First-principles data

HSE06 hybrid DFT run on Fe4Pt2Pd2Ni, (100) film, about 11 Å thick (on the ordered crystal's own axes) finished: electron work function = 4.37 eV
HSE06 hybrid DFT run on WSi₂C₃, slab model of the (010) surface, thickness t ≈ 14 Å (ordered-cell indices), Ge substitution at the outermost C sites finished: D(E) averaged from about 0.2 eV below to about 0.2 eV above E_F = 0.221 states/eV per atom
r2SCAN+SOC run on trigonal In₄Ag₂Au₃ [P3m1], neutral silver-on-gold antisite defect (next to 1 Ag and 7 In), relative to the pure elements, supercell of 36 atoms (remark: doubtful: it includes the strain energy of another functional's geometry) finished: E_form = 0.81 eV
mBEEF run on cubic U₃As₄ [I4̄3d] finished: D(E) averaged from about 0.4 eV below to about 0.4 eV above E_F = 1.683 states/eV per atom, spin polarisation in the vicinity of the Fermi level = 93.83 %, maximum spin magnetic moment on a single atom = 2.009 μ_B; vs experiment: ordered moment 1.82 μB (for U, neutron diffraction)